Calculated properties

According to r²SCANh, tetragonal Be7Ge8P16Si (P-4) has a D_calc of 3.45 g/cm³.
According to r2SCAN meta-GGA, the rhombohedral BeGeLa2O6(11-26) surface (R-3) has a specific surface energy of 0.95 J/m2.
At the r2SCAN meta-GGA level, Y3Ni8Ge8 (C2/m) shows a cell volume per atom of 15.2 Å^3/atom.
According to r2SCAN meta-GGA, ReGe2 (Pnma) has a magnetic moment per atom of 0.00 Bohr magnetons per atom.
According to r²SCAN+rVV10, orthorhombic Rb2Te3 (Cmc21) has a cell volume per atom of 40.3 Å^3/atom. As measured, Rb2Te3 (Pnma) has a volume of 40.83 Å³/atom (diffraction).
At the r2SCAN meta-GGA level, orthorhombic RhSiSm2 (Amm2) (remark: 4f moments left out) shows a magnetic moment per atom of 0.00 Bohr magnetons per atom.
At the HSE06 hybrid DFT level, orthorhombic BeLu2O4 (Pnma) shows a calculated band gap E_g of 5.64 eV.
According to rev-vdW-DF2, monoclinic Bi6Se16Zr5 (C2/m) has a cell volume per atom of 26.3 Å^3/atom.